Simulation summary

## GdPt2Ge2(100) surface (P4/nmm), t_film = 8.5 Å
GGA-PBEsol results
magnetization M: 1.40 Bohr magnetons per atom

## Pb3S2Te (C2/c), Pb-site Ag (site 1 of 2), 1-in-18 replacement
DFT-LDA results
remark: doubtful: it includes the strain energy of another functional's geometry
substitution energy E_sub: 1.48 eV

## RhPd3Te6 (R3), neutral H interstitial, 30-atom cell, from the pure elements
optB88-vdW results
remark: doubtful: it includes the strain energy of another functional's geometry
defect formation enthalpy ΔH_f: 0.64 eV

## Co2PtNiAl4 (R-3m), neutral Al antisite on the Pt site, pure-element reservoirs, 32-atom supercell
TM results
remark: doubtful: it includes the strain energy of another functional's geometry
defect formation enthalpy ΔH_f: 2.44 eV

## Mn4CuS8 (F-43m), (001) surface, 13.8 Å film
GGA-PBEsol results
remark: not the ground state; doubtful
average DOS within approximately ±0.2 eV of the Fermi level: 0.432 states/eV per atom
spin polarization around the Fermi energy: 13.92 %
highest spin moment of any atom: 1.925 μ_B

## Mg2Zn2STe3 (Pm), neutral Zn vacancy (site 2 of 2), supercell size: 32 atoms
DFT-LDA results
remark: doubtful: the moment doesn't fit the electron count, so bands are partly filled on this k-mesh
net spin magnetisation per cell: 1.017 μ_B
highest spin moment of any atom: 0.210 μ_B

## TaWS3Se (Pm), sheet, 2L
vdW-DF2 results
remark: doubtful
work function Φ: 5.88 eV

## MgCdZnTe3(010) surface (Imm2), t_film = 8.9 Å
HSE results
computed minimum direct band gap: 2.628 eV

## In4GaAl3N8 (Cm), neutral In vacancy (site 4 of 4), supercell size: 32 atoms
HSE results
remark: doubtful: the moment doesn't fit the electron count, so bands are partly filled on this k-mesh
computed energy separation between the highest filled and lowest empty states: 0.000 eV
net spin magnetisation per cell: 2 μ_B
highest spin moment of any atom: 0.679 μ_B

## La3Sb2S(10-10) surface (P-3m1), t_film = 7.7 Å
r²SCAN results
E_surf: 1.25 J/m^2

## MgZn2N2 (P-3m1)
optPBE-vdW results
computed minimum direct band gap: 0.413 eV

## Ti2TaNbCo12 (P4/mmm)
MGGAC results
average DOS within approximately ±0.4 eV of the Fermi level: 0.774 states/eV per atom

## TaRuRh2 (P4/mmm), neutral interstitial H, supercell size: 32 atoms
TM results
average DOS within approximately ±0.4 eV of the Fermi level: 0.703 states/eV per atom

## WMn2Ga (P4/mmm)
PET-OMat-S (machine-learned potential) results
lowest Γ-point phonon frequency excluding acoustic modes (imaginary reported as negative): 118.6 cm-1

## Pt7Cu (Fm-3m), Pt-site Pd (next to 12 Pt), 1-in-28 replacement
PET-OMat-S (machine-learned potential) results
substitution energy E_sub: -0.02 eV

## VB3 (C2/m), (001) surface, 16.5 Å film
r2SCAN+rVV10 results
E_surf: 3.98 J/m^2

## Sc3ZnN2 (P63/mmc)
GGA-PBEsol results
a: 3.166 Å
unit-cell parameter c: 19.34 Å

## TaNbAsP (P1), Si substituting for P (next to 2 Nb and 4 Ta), 1 in 12
r²SCAN results
a: 3.392 Å
lattice constant b: 3.398 Å
unit-cell parameter c: 17.55 Å
average nearest-neighbor distance at the 6-coordinate dopant site: 2.586 Å
ΔV/V (per-atom volumes): 0.285 %

## Mg2LaZn4 (I4/mmm), neutral Mg vacancy, supercell size: 28 atoms
r²SCAN results
mean outward displacement of first-shell atoms from the defect site: -0.187 Å
displacement d_max of the most displaced host atom: 0.382 Å

## CsIBr2 (R-3m), (10-10) surface, 3.7 Å film
SevenNet-l3i5 (machine-learned potential) results
remark: doubtful: a label or description may not fit the structure that was computed
E_surf: 0.03 J/m^2

## Zr2Zn3Al3 (Pmmm)
GGA-PBEsol results
average DOS within approximately ±0.4 eV of the Fermi level: 0.284 states/eV per atom

## Z-phase TaCrN(101) surface, t_film = 11.1 Å
r²SCAN results
E_surf: 3.77 J/m^2

## L12 Pu3Ga(111) surface, t_film = 10.3 Å
DFT-LDA results
remark: not the ground state
magnetization M: 3.93 Bohr magnetons per atom

## YTi2Rh2 (I4/mmm), (100) surface, 8.4 Å film
TM results
work function Φ: 3.85 eV

## Cs3CdCl5 (I4/mcm), Cd-site In, 1-in-4 replacement
HLE16 results
net spin magnetisation per cell: 1.006 μ_B
highest spin moment of any atom: 0.440 μ_B

## Mg6Ir (Cmcm)
DFT-LDA results
average DOS within approximately ±0.4 eV of the Fermi level: 0.444 states/eV per atom

## La3BiSe2 (P-3m1), Se-site Te, 1-in-8 replacement
HSE results
average DOS within approximately ±0.4 eV of the Fermi level: 0.384 states/eV per atom

## rock salt InSe, In-site Sc, 1-in-16 replacement
HSE results
average DOS within approximately ±0.4 eV of the Fermi level: 0.370 states/eV per atom

## Pd4Zn2SnGe (P4/mmm), Zn-site Li (8-fold site), 1-in-8 replacement
SOGGA results
remark: doubtful: it includes the strain energy of another functional's geometry
substitution energy E_sub: -0.58 eV

## Li4SeO5 (C2/c), S substituting for Se, 1 in 4
r²SCAN results
substitution energy E_sub: -1.54 eV

## alpha-Sr2CuB2O6
GGA-PBEsol results
a: 5.738 Å
lattice constant b: 8.774 Å
unit-cell parameter c: 5.972 Å
measured: a = 5.707, b = 8.796, c = 6.027 Å (on the paper's own axes)

## Sn4GeTe5 (I4)
PET-OMAD-S (machine-learned potential) results
formation energy from the elements: -0.25 eV/atom